We ran PET-OMAD-S (machine-learned potential) on 2H delafossite silver aluminum oxide (-1% equibiaxial strain in (0001)) and found that its volume is 11 Å³/atom. As measured, unstrained AgAlO2 (P63/mmc) has a volume of 11.09 Å³/atom (diffraction).
We ran GGA-PBEsol on HfAlNaO₄ (I4̄) and found that its volume is 16 Å³/atom.